{"formula": "smithsonite (ZnCO3)", "sg": "R-3c, rhombohedral", "case": "-3% biaxial strain parallel to (10-10)", "xc": "PBE", "volume [Å³/atom]": 9.4, "experiment": "unstrained ZnCO3 (R-3c): volume = 9.39 Å³/atom (diffraction)"}
{"formula": "RbHf2PCl6", "sg": "P4/mmm, tetragonal", "xc": "PBEsol", "volume [Å³/atom]": 24.1}
{"formula": "intermetallic RuCuAl2", "sg": "P4/mmm, tetragonal", "case": "-3% biaxial strain parallel to (100)", "xc": "PET-OMat-S (machine-learned potential)", "volume [Å³/atom]": 13.0}
{"formula": "InScO3 (indium scandium oxide)", "sg": "P2/m, monoclinic", "xc": "PBE", "volume [Å³/atom]": 12.2}
{"formula": "In4Te3 (indium telluride)", "sg": "R-3m, rhombohedral", "xc": "PET-OMat-S (machine-learned potential)", "volume [Å³/atom]": 31.8, "experiment": "In4Te3 (Pnnm): volume = 31.62 Å³/atom (diffraction)"}
{"formula": "B2NP", "sg": "Cm, monoclinic", "case": "-1.5% biaxial strain parallel to (001)", "xc": "PBEsol", "volume [Å³/atom]": 8.4}
{"formula": "LiAgCl2 (lithium silver chloride)", "sg": "P3m1, trigonal", "xc": "PET-OMat-S (machine-learned potential)", "volume [Å³/atom]": 24.3}
{"formula": "Ni", "sg": "Im-3m", "case": "at 10 GPa", "xc": "PET-MAD-S 1.6 (machine-learned potential)", "volume [Å³/atom]": 10.0, "experiment": "Ni (Fm-3m) at ambient pressure: volume = 10.94 Å³/atom (diffraction)"}